Computed values

Sr5V2SbO10 (Cm)
functional: PBE+U
maximum local spin moment: 1.780 μ_B

Mn3S2Se (I-4m2), spins alternating (100) planes
functional: DFT (PBE)
maximum local spin moment: 3.952 μ_B
ΔE vs. FM start: -302.8 meV per Mn atom

SbVS4 (P-6m2), spins alternating (10-10) planes
functional: DFT-LDA
maximum local spin moment: 0.001 μ_B

KNiVF6 (Imma)
functional: PBE+U
maximum local spin moment: 1.890 μ_B

LiMnP2 (P21/c)
functional: DFT (PBE)
maximum local spin moment: 0.000 μ_B

Mo3ReS8 (P-6m2)
functional: HSE03
maximum local spin moment: 0.656 μ_B

Ag2V9O19 (C2/m)
functional: DFT (r2SCAN)
maximum local spin moment: 1.390 μ_B

spinel Mg2VO4, ↑↓↑↓ spin stacking of (001) planes
functional: revPBE
maximum local spin moment: 0.907 μ_B

Gd2GaAl2 (Fdd2)
functional: PBE+U
maximum local spin moment: 7.050 μ_B

AgCrP2Se6 (C2)
functional: DFT (PBEsol)
maximum local spin moment: 2.708 μ_B

Rb6FeO4 (P63mc)
functional: PBE+U
maximum local spin moment: 4.140 μ_B

NiPS3 (C2/m), ε_biax = +1% in the (001) plane
functional: LDA+U
maximum local spin moment: 1.388 μ_B
experiment: unstrained NiPS3 (monoclinic layered honeycomb, C2/m): ordered moment = 1.05 μB (for Ni, quoted from earlier experiment)

NaFeO2 (C2/m), ε_biax = +1.6% in the (100) plane
functional: DFT (r2SCAN)
maximum local spin moment: 4.087 μ_B
experiment: unstrained NaFeO2 (β, Pna21): ordered moment = 4.2 μB (for Fe, 290 K)

CaGd2HgO5 (I4/mcm)
functional: PBE+U
maximum local spin moment: 6.840 μ_B

RbK2Mn2F7 (I4/mmm)
functional: DFT (r2SCAN)
remark: not the ground state
maximum local spin moment: 4.204 μ_B

MgCoO2 (Pmc21)
functional: revPBE
maximum local spin moment: 2.284 μ_B

BaSrVSnO6 (P3m1)
functional: DFT (PBEsol)
maximum local spin moment: 0.771 μ_B

V2Cu5O6 (P1)
functional: DFT (r2SCAN)
maximum local spin moment: 1.700 μ_B

Cd3V2O8 (Pmc21)
functional: PBE+U
maximum local spin moment: 0.000 μ_B

Fe2Se3O9 (P63/m), ε_[0001] = +1.5%, uniaxial
functional: DFT (PBEsol)
remark: not the ground state
maximum local spin moment: 3.931 μ_B
strain-induced change in total energy: 0.728 meV atom⁻¹
uniaxial stress σ (positive in tension): 1.321 GPa

Sr2FeBiO6 (P4/mmm)
functional: HSEsol
maximum local spin moment: 4.123 μ_B

MgMnZr2O6 (R3)
functional: DFT (r2SCAN)
maximum local spin moment: 4.530 μ_B

Sn2VMn3O8 (C2/m)
functional: DFT (r2SCAN)
maximum local spin moment: 4.520 μ_B

Ti2Mn3O8 (Cmce)
functional: DFT (r2SCAN)
maximum local spin moment: 4.450 μ_B